Calculated properties

Ta₄AlC₃ MAX phase; rev-vdW-DF2; energy of formation: -0.64 eV per atom
zinc blende ZnSe, r²SCAN-relaxed geometry; evGW0; calculated band gap: 2.93 eV [expt.: band gap 2.69 eV (direct)]
SmAlO₃ perovskite; r²SCANh; electronic permittivity: 3.95
monoclinic Cu2GeS3 [Cc]; HSE; Debye temperature: 354 K [expt.: Debye temperature 254 K (300 K)]
zinc blende GaP [#216]; rev-vdW-DF2; lattice constant a: 5.484 Å [expt.: a = 5.45 Å (300 K)]
infinite-layer LaNiO₂; rVV10; spin moment of Ni: 0.70 μB
Sb2O3 [Fd-3m]; vdW-DF-cx; energy of formation: -1.34 eV per atom [expt.: formation enthalpy -708.8 kJ/mol, or -1.469 eV/atom (cubic, 298 K)]
C15 HfZn₂ [#227]; HSE06+D3; volume: 15.7 Å³ per atom [expt.: volume 16.34 Å³/atom (diffraction)]
ErAu [Pm-3m]; LAK; volume: 23.2 Å³ per atom [expt.: volume 22.08 Å³/atom (diffraction)]
cubic perovskite TlMnCl₃ [#221]; SCAN; lattice constant a: 4.981 Å [expt.: a = 5.004 Å (G0, cubic perovskite, 300 K)]
corundum-type V2O3 [R-3c]; r²SCAN; energy of formation: -2.63 eV per atom [expt.: formation enthalpy -1218.8 kJ/mol (hexagonal, 298 K)]
orthorhombic SrPbO3 [Pnma]; GGA-PBEsol; energy of formation: -1.80 eV per atom [expt.: formation enthalpy -949.4 kJ/mol (powder, 298.15 K, isoperibol solution calorimetry in 6M HCl)]
BiCu₃O₂(SeO₃)₂Cl [#59]; revPBE+D3; energy of formation: -0.69 eV per atom
Na3MoO4Cl [P4/nmm]; RPBE; volume: 18.5 Å³ per atom [expt.: volume 16.66 Å³/atom (296 K, diffraction)]
InAlP2 [I-42d]; B3LYP; lattice constant a: 5.747 Å; lattice constant c: 11.440 Å
InSb₂S₄Cl [#12]; optB88-vdW; volume: 24.8 Å³ per atom [expt.: volume 24.32 Å³/atom (293 K, diffraction)]